DFT results

Within HSE12s, the (100) surface of Cu2O in Cmcm (11.0 Å film) is found to have an E_vac − E_CBM of 3.82 eV. As measured, Cu2O (cuprite, Pn-3m) has an electron affinity of 3.2 eV.
An ultrathin sheet of CoAgCl3 in No. 36 (thickness of 2 layers) was studied in HISS (remark: not the ground state), where its E_vac − E_CBM equals 3.75 eV.
Within DFT (r2SCAN), the (110) surface plane of HgTl2Br4 in No. 12 (film thickness 8.4 Å) is found to have an E_vac − E_CBM of 3.48 eV.
A (110) film of MgC2 (about 14 Å thick, with Si for the outermost C) was studied in DFT (PBEsol), where its E_vac − E_CBM equals 4.02 eV.